DFT results

## NaMgAsO4 (I-4)
DFT-PBEsol results
average volume per atom: 15 Å^3/atom

## ordered Ta0.5Nb1.5Se (P4mm), +3% biaxial strain in the (001) plane
r²SCAN+D3(BJ) results
average volume per atom: 19 Å^3/atom

## Ca2NaKCl2Br4 (Amm2)
DFT (LDA) results
average volume per atom: 27 Å^3/atom

## Zn2Pb3S5 (R3m)
rVV10 results
average volume per atom: 25 Å^3/atom

## RuW3 (Pm-3n)
DFT (r2SCAN) results
average volume per atom: 15 Å^3/atom

## ZrSe2 (Pbca)
DFT (LDA) results
average volume per atom: 22 Å^3/atom

## TiYBr2Cl4 (P1)
rVV10 results
average volume per atom: 28 Å^3/atom

## KRb2CsI4 (Cmmm)
hybrid DFT (HSE06) results
average volume per atom: 52 Å^3/atom

## D03 Fe3Ga (Fm-3m), at 6 GPa
hybrid DFT (HSE06) results
average volume per atom: 12 Å^3/atom
experiment: Fe3Ga (Pm-3m) at ambient pressure: volume 12.45 Å³/atom (diffraction)

## A15 Zr3Sn (Pm-3n)
hybrid DFT (HSE06) results
average volume per atom: 22 Å^3/atom
experiment: volume 22.31 Å³/atom (diffraction)

## Cu4ScY3 (P4/mmm)
r²SCAN+SOC results
average volume per atom: 20 Å^3/atom

## NbTa2GeSi5 (C2)
DFT-PBEsol results
average volume per atom: 15 Å^3/atom

## RuW4Ta3 (Pmm2)
PET-OMAD-S (machine-learned potential) results
average volume per atom: 16 Å^3/atom

## CaPtBN (P4/nmm)
DFT-PBEsol results
average volume per atom: 13 Å^3/atom

## W5Ta4 (P-3m1)
optB88-vdW results
average volume per atom: 17 Å^3/atom

## ordered Sc0.75Al0.25N (Cmmm), -0.5% biaxial strain in the (001) plane
DFT-PBEsol results
average volume per atom: 10 Å^3/atom

## WMoAgLaO8 (I-4)
r²SCAN+rVV10 results
average volume per atom: 14 Å^3/atom

## AlB4N5 (I-4m2), -1% uniaxial strain along [110]
DFT (r2SCAN) results
average volume per atom: 7 Å^3/atom

## B2 CuPd (Pm-3m), -1.5% biaxial strain in the (111) plane
PET-OMAD-S (machine-learned potential) results
average volume per atom: 13 Å^3/atom
experiment: unstrained CuPd (Pm-3m): volume 13.34 Å³/atom (diffraction)

## ScAg2NaCl6 (R-3)
DFT (r2SCAN) results
average volume per atom: 24 Å^3/atom

## delafossite YCuO2 (R-3m)
SCAN+rVV10 results
average volume per atom: 15 Å^3/atom

## CrB-type NbB (Cmcm)
rSCAN results
average volume per atom: 12 Å^3/atom
experiment: volume 11.39 Å³/atom (diffraction)

## SrGeSSe (P4/mmm)
vdW-DF results
average volume per atom: 28 Å^3/atom

## AlLiI4 (I-4), -0.5% biaxial strain in the (100) plane
DFT-PBEsol results
average volume per atom: 39 Å^3/atom

## Ba3SnS4O (R3m)
DFT (r2SCAN) results
average volume per atom: 31 Å^3/atom

## TiMg2O4 (Pbam)
PET-MAD-S 1.6 (machine-learned potential) results
average volume per atom: 10 Å^3/atom

## L21 GaMnCo2
DFT (r2SCAN) results
average volume per atom: 11 Å^3/atom

## RhTiLiGe (F-43m)
DFT-PBEsol results
average volume per atom: 13 Å^3/atom

## alpha-SnS (Pnma), at 1 GPa
DFT-PBEsol results
average volume per atom: 23 Å^3/atom
experiment: SnS (Pnma) at ambient pressure: volume 24.19 Å³/atom (diffraction)

## Al7GaP3As4Sb (Pm)
PET-OMat-S+D3(BJ) (machine-learned potential) results
average volume per atom: 22 Å^3/atom

## SiP (P-3m1), +1% biaxial strain in the (0001) plane
r²SCAN+rVV10 results
average volume per atom: 21 Å^3/atom
experiment: unstrained SiP (Cmc21): volume 20.64 Å³/atom (293 K, diffraction)

## Ga3AlNAs3 (Pmm2)
DFT (LDA) results
average volume per atom: 19 Å^3/atom